{"compound": "Al6BP7", "space_group": "#160", "method": "PBEsol", "C13 [GPa]": 51.39, "C33 [GPa]": 192.1, "C44 [GPa]": 42.17, "Voigt-Reuss-Hill Poisson ratio ν_VRH": 0.279, "HV (empirical estimate) [GPa]": 7.125, "polycrystalline longitudinal sound velocity [km s⁻¹]": 8.006}
{"compound": "MgCd2O3", "space_group": "#9", "method": "HSE06", "calculated bandgap energy [eV]": 2.0}
{"compound": "SrPbSn2O6", "space_group": "#146", "system": "+1.6% [0001] uniaxial strain, lateral dimensions fixed", "method": "HSE06", "calculated bandgap energy [eV]": 3.7}
{"compound": "Ta3In", "space_group": "#123", "method": "GAM", "electronic DOS in a window of about ±0.2 eV centered on the Fermi energy [states/eV per atom]": 0.616, "average electron speed at the Fermi level [10⁵ m/s]": 3.888}
{"compound": "Sn2TaNbO7", "space_group": "#8", "system": "uniaxial [001] strain of +1%", "method": "PET-MAD-S 1.6 (machine-learned potential)", "average volume per atom [Å3/atom]": 14}
{"compound": "NaBa4AgC2O10", "space_group": "#121", "system": "pressurized to 12 GPa", "method": "r2SCAN", "remark": "without LO-TO splitting", "highest Γ-point phonon frequency [1/cm]": 1513}
{"compound": "InGaSe2", "space_group": "#156", "method": "HSE06+D3", "average volume per atom [Å3/atom]": 27}
{"compound": "L12 TiCo3", "system": "(001) in-plane biaxial strain of +1.5%", "method": "SOGGA", "total magnetic moment per atom [μ_B/atom]": 0.6}
{"compound": "NaLiHgSiSe4", "space_group": "#82", "method": "PBEsol+D3(BJ)", "formation enthalpy [eV atom⁻¹]": -0.6}
{"compound": "beta-tungsten", "system": "uniaxial [110] strain of -0.5%", "method": "HSEsol+SOC", "average volume per atom [Å3/atom]": 16, "experimental value": "unstrained W (Pm-3n): volume 16.42 Å³/atom (diffraction)"}
{"compound": "CsRbSnBrCl3I2", "space_group": "#5", "method": "TASK", "remark": "doubtful", "hole conductivity effective mass (directional harmonic mean) [m0]": 1.542}
{"compound": "Mg4IrRhGe2", "space_group": "#187", "method": "LDA", "average volume per atom [Å3/atom]": 17}
{"compound": "BaZrCu", "space_group": "#129", "method": "r2SCAN+SOC", "average volume per atom [Å3/atom]": 28}
{"compound": "Hg5Se4Te", "space_group": "R3m", "method": "r2SCAN-L", "average volume per atom [Å3/atom]": 32}
{"compound": "ZnMg3SeTe3", "space_group": "#25", "method": "LDA", "remark": "doubtful: it includes the strain energy of another functional's geometry", "formation enthalpy [eV atom⁻¹]": -0.8}
{"compound": "GaAlSSe2", "space_group": "#9", "system": "(001) in-plane biaxial strain of -3%", "method": "PET-MAD-S 1.6 (machine-learned potential)", "average volume per atom [Å3/atom]": 23}